Relaxed structures from a DFT study of Ba on Al's site in AlF3 (R-3c)

They can include metastable forms and reference structures, such as a clean host or a free molecule. Learned potentials proposed many of the starting structures, and made any amorphous part.

A periodic cell (Al15BaF48, charge +1), relaxed in DD-RSH-CAM:
64
Lattice="-4.884 -8.4593 0 -9.768 0 0 -4.884 -2.8198 -8.323" pbc="T T T"
Al -12.194 -7.058 -8.317
Ba -14.351 -2.759 -7.947
F -7.08 -5.558 -7.458
F -11.34 -3.228 -7.522
F -14.509 -9.866 -7.345
F -16.049 -7.886 -7.28
F -13.567 -7.465 -7.254
F -8.752 -7.031 -7.258
F -8.976 -8.91 -7.238
F -11.188 -8.047 -7.177
F -11.586 -5.694 -7.237
F -9.008 -3.87 -7.142
F -6.778 -3.066 -7.133
F -13.532 -4.645 -6.558
Al -14.676 -8.461 -6.282
Al -11.865 -4.259 -6.253
Al -7.486 -4.261 -6.217
Al -9.966 -8.416 -5.945
F -12.458 -2.824 -5.351
F -10.889 -9.706 -5.338
F -15.848 -9.324 -5.266
F -13.337 -9.058 -5.299
F -5.96 -4.745 -5.314
F -14.882 -7.061 -5.193
F -8.349 -5.412 -5.208
F -10.205 -6.968 -5.114
F -10.618 -4.539 -5.15
F -13.001 -5.386 -4.961
F -7.773 -3.005 -4.969
F -8.578 -8.874 -4.948
Al -7.383 -1.469 -4.176
Al -5.082 -5.711 -4.098
Al -9.671 -5.61 -4.058
Al -12.194 -1.426 -4.135
F -11.777 -8.326 -3.53
F -6.512 -6.067 -3.264
F -11.054 -2.497 -3.321
F -11.158 -5.895 -3.159
F -4.725 -4.259 -3.212
F -3.756 -2.016 -3.153
F -7.043 -8.52 -3.055
F -13.622 -6.542 -3.114
F -9.229 -4.226 -3.106
F -6.253 -2.294 -3.085
F -8.682 -1.757 -3.067
F -8.804 -6.715 -3.036
Al -12.102 -7.06 -2.248
Al -4.896 -2.868 -2.111
Al -9.716 -2.817 -2.131
Al -7.362 -7.06 -2.038
F -12.915 -8.29 -1.478
F -10.665 -7.505 -1.261
F -5.906 -7.167 -1.22
F -10.707 -3.973 -1.205
F -3.467 -3.409 -1.184
F -10.346 -1.601 -1.167
F -5.934 -3.842 -1.05
F -5.086 -1.465 -1.058
F -12.434 -5.741 -1.006
F -7.74 -5.589 -1.04
F -8.299 -8.062 -0.929
F -8.351 -3.155 -0.948
Al -12.047 -4.2 -0.188
Al -9.763 -8.468 -0.074
